PET-MAD-S 1.6 (machine-learned potential) gives In8SeSTe6 (Cmm2) (at 4.5 GPa) a volume of 27 Å³ per atom.
PBE gives Na2VAlO4 (C2/m) (spins alternating (001) planes) a volume of 10 Å³ per atom.
GLLB-SC gives a 2D sheet of indium monotelluride (+2% in-plane biaxial strain) a computed smallest direct gap of 1.880 eV.
PBEsol gives B3P2Sb (Cmc2_1) (in the B3P2As lattice) (remark: doubtful: the gap is so narrow that the bands may be crossed or inverted) a computed smallest direct gap of 0.299 eV.
r2SCAN+rVV10 gives B2Te3 (R-3c) a density of 4.912 g/cm³, a mean distance to the nearest neighbour of 2.171 Å, a lattice constant a of 6.421 Å, a lattice constant c of 22.98 Å and a mean distance from the Te site to its 2 nearest neighbours of 2.171 Å.
HSE06@PBE predicts that Ru4GeSi3 (R3) (+2.4% uniaxial strain along [0001], other dimensions held) (remark: doubtful: the step to a band edge, which was taken from another method's bands, may not hold here) has a computed band gap of 0.3 eV.
PET-OMat-S (machine-learned potential) gives TaTiAl10 (P312) a volume of 16 Å³ per atom.
LDA predicts that ordered Cd0.5Zn0.5Te (P3m1) has a lowest optical phonon at the zone centre (negative if imaginary) of 28.59 cm⁻¹.
PET-MAD-S 1.6 (machine-learned potential) gives tantalum dioxyfluoride (P4/mmm) (uniaxial [001] strain of -1.2%) (remark: without LO-TO splitting) a highest zone-center phonon of 527 cm⁻¹.
GW (G0W0 from PBE) predicts that cubic barium zirconate has a computed smallest direct gap of 4.848 eV. Measurements on BaZrO3 (Pm-3m) find a smallest direct gap of 4.86 eV (cubic perovskite, UV-visible transmittance).
PBEsol predicts that ordered Zr0.5Ti0.5O2 (Cm) (+1.2% equibiaxial strain in (010)) has a lattice constant a of 12.84 Å, a lattice constant b of 3.822 Å, a lattice constant c of 6.865 Å, a density of 4.182 g/cm³, a mean distance to the nearest neighbour of 1.915 Å and a shortest distance from Ti to its first shell of neighbours of 1.785 Å. In experiments on unstrained Zr0.5Ti0.5O2 (orthorhombic, Pbcn), the density is 5.15 g/cm³ (theoretical density from unit cell).
r2SCAN gives HfTi5N6 (P-1) a volume of 10 Å³ per atom.